Calculated properties

With DFT-PBEsol, we obtain for pyrite-type RuS₂ a lowest optical phonon at the zone centre (negative if imaginary) of 179.1 cm⁻¹. Calculations on orthorhombic ordered Sn₀.₅Ge₀.₅N [Ima2] (-2.25% biaxial strain parallel to (001)) with PET-OMAD-S (machine-learned potential) yield an energy relative to the unstrained cell of 10.78 meV/atom and a mean in-plane stress, positive in tension of -5.740 GPa. With MACE-MPA-0 (machine-learned potential), we obtain for orthorhombic Sn₈AuCo [C222] a shear modulus (Hill average) of 17.54 GPa and a Young's modulus (Hill average) of 47.66 GPa. Calculations on SrZnSi2O6 [C2/c] (on the lattice of CaZnSi2O6) with HSE06@PBE yield a theoretical band gap of 6.4 eV. With B3LYP, we obtain for rhombohedral ordered In₀.₇₅Al₀.₂₅Sb₀.₇₅As₀.₂₅ [R3m] a theoretical smallest direct gap of 0.801 eV. With DFT-PBE, we obtain for cubic CoTa [Pm3̄m] (remark: not the ground state) a volume of 15 Å³/atom. With r²SCAN+rVV10, we obtain for GeBi3SbTe7 [P3m1] (-1.2% biaxial strain in the (0001) plane) a hole mass (harmonic mean over directions) of 0.163 m_e, an energy relative to the unstrained cell of 2.330 meV/atom and a mean in-plane stress, positive in tension of -0.921 GPa. With rev-vdW-DF2, we obtain for beta-SnS [Cmcm] (under uniaxial strain of -1.2% in the [001] direction) an energy relative to the unstrained cell of 0.741 meV/atom and a uniaxial stress, positive in tension of -0.791 GPa. Calculations on orthorhombic Ga₈Fe₃Y₃ [Immm] with DFT-PBE yield a formation energy of -0.5 eV/atom. Calculations on orthorhombic Ir₂RuW [Pmm2] (+2% [001] uniaxial strain, lateral dimensions fixed) with DFT-PBE yield a theoretical band gap of 0.0 eV. With DFT (r2SCAN), we obtain for monoclinic VTa₃O₁₀ [Pm] (-3% biaxial strain parallel to (001)) a longest distance from O to its first shell of neighbours of 2.220 Å and a strain normal to the (001) plane of 2.507 %. Calculations on tetragonal TaAlScKO₆ [P4mm] with DFT-PBE yield a density of 5.449 g/cm³, a mean distance to the nearest neighbour of 2.043 Å, a lattice constant a of 3.907 Å, a lattice constant c of 7.746 Å and a mean distance from the Sc site to its 4 nearest neighbours of 2.232 Å. With DFT-PBE, we obtain for cubic Co₂CuTe₄ [Fd3̄m] a density of states within about 0.4 eV of the Fermi level of 0.434 states/eV per atom. With DFT-PBE, we obtain for trigonal ordered HgS₀.₅Se₀.₅ [P3m1] (-1% biaxial strain parallel to (0001)) a strain normal to the (0001) plane of 0.813 %. When RuSc (Pm-3m) is measured, the density is 7.4 g/cm³ (B2) and a = 3.203 Å (experimental lattice constant quoted from earlier work). With DFT-PBE, we obtain for B2 RuSc [Pm3̄m] a density of 7.309 g/cm³, a mean distance to the nearest neighbour of 2.783 Å, a lattice constant a of 3.213 Å and a mean distance from the Sc site to its 8 nearest neighbours of 2.783 Å. Calculations on TiTa2NbO8 [Immm] with DFT (r2SCAN) yield a volume of 12 Å³/atom.